{"formula": "CsCl-type LiPd", "sg": "#221", "case": "+3% isotropic strain within the (111) plane", "xc": "TPSS", "volume [Å³ per atom]": 14, "observed": "unstrained LiPd (Pm-3m): volume = 13.31 Å³/atom (diffraction)"}
{"formula": "Pd4Au", "sg": "#12", "xc": "r2SCAN", "volume [Å³ per atom]": 15}
{"formula": "Lu2Si2O7 (lutetium pyrosilicate)", "sg": "#12", "case": "at a pressure of 16 GPa", "xc": "r2SCAN", "volume [Å³ per atom]": 11, "observed": "Lu2Si2O7 (C2/m) at ambient pressure: volume = 12.51 Å³/atom (293 K, diffraction)"}
{"formula": "KAgC2", "sg": "#123", "case": "-0.75% isotropic strain within the (110) plane", "xc": "r2SCAN+D3(BJ)-ATM", "volume [Å³ per atom]": 23}
{"formula": "ordered NbS0.75Se1.25", "sg": "#156", "case": "uniaxial strain ε = -1.2% along [1-100]", "xc": "HSE06+D3(BJ)", "volume [Å³ per atom]": 20}
{"formula": "beta-PbO2", "sg": "P42/mnm", "case": "-2.4% biaxial strain in the (100) plane", "xc": "PET-OMAD-S (machine-learned potential)", "volume [Å³ per atom]": 14, "observed": "unstrained PbO2 (P42/mnm): volume = 13.88 Å³/atom (diffraction)"}
{"formula": "ordered Ta0.5Nb2.5Fe", "sg": "#139", "xc": "r2SCAN", "volume [Å³ per atom]": 16}
{"formula": "HfAgNiCu", "sg": "#47", "xc": "r2SCAN", "volume [Å³ per atom]": 15}
{"formula": "TaRu7", "sg": "#187", "xc": "GFN1-xTB (tight binding)", "volume [Å³ per atom]": 14}
{"formula": "AgF", "sg": "P63/mmc", "xc": "HSE06", "remark": "doubtful: it relaxed to a cell whose proportions differ from the given one's by over 8%", "volume [Å³ per atom]": 15, "observed": "AgF (Fm-3m): volume = 14.89 Å³/atom (diffraction)"}
{"formula": "Sb3GaS3Se3", "sg": "#146", "xc": "SevenNet-l3i5 (machine-learned potential)", "remark": "doubtful: it relaxed to a cell whose proportions differ from the given one's by over 8%", "volume [Å³ per atom]": 29}
{"formula": "TlMgCuS2", "sg": "#13", "case": "at a pressure of 1.5 GPa", "xc": "HSE06", "volume [Å³ per atom]": 23}
{"formula": "Pd4Te3Se5", "sg": "P3m1", "xc": "LDA", "volume [Å³ per atom]": 20}
{"formula": "PdPtH6", "sg": "#148", "xc": "SevenNet-l3i5 (machine-learned potential)", "volume [Å³ per atom]": 9}
{"formula": "K6OPo2", "sg": "#164", "xc": "r2SCAN", "volume [Å³ per atom]": 34}
{"formula": "Ti3Cr2", "sg": "R-3m", "xc": "HISS", "volume [Å³ per atom]": 14}
{"formula": "BeCdGe2P4", "sg": "#82", "xc": "PET-OMAD-S (machine-learned potential)", "volume [Å³ per atom]": 20}
{"formula": "Bi2O2Se (bismuth oxyselenide)", "sg": "#139", "case": "at a pressure of 5 GPa", "xc": "mBEEF", "volume [Å³ per atom]": 18, "observed": "Bi2O2Se (I4/mmm) at ambient pressure: volume = 18.49 Å³/atom (diffraction)"}
{"formula": "In4AlSb4As", "sg": "Imm2", "xc": "HSE06", "volume [Å³ per atom]": 32}
{"formula": "Ca4MgZnO6", "sg": "#12", "xc": "HSE06", "volume [Å³ per atom]": 12}
{"formula": "LaAuSn", "sg": "P63mc", "xc": "r2SCAN+D3(BJ)", "volume [Å³ per atom]": 26}
{"formula": "cubic antiperovskite Ca3AuN", "xc": "PBEsol", "volume [Å³ per atom]": 22, "observed": "volume = 22.42 Å³/atom (diffraction)"}
{"formula": "KAg2AlF6", "sg": "#225", "xc": "vdW-DF-C09", "volume [Å³ per atom]": 15}
{"formula": "TaRu5Si4", "sg": "#123", "xc": "PET-OMat-S (machine-learned potential)", "volume [Å³ per atom]": 13}